CrB-type ThCo: calculated and measured properties

### Volume
| source | value | notes |
|---|---|---|
| r2SCAN | 20.41 Å³/atom | calculated |
| PBEsol | 19.71 Å³/atom | calculated |
| PBE | 20.71 Å³/atom | calculated |
| r2SCAN+rVV10 | 20.1 Å³/atom | calculated |
| lab | 21.16 Å³/atom | diffraction |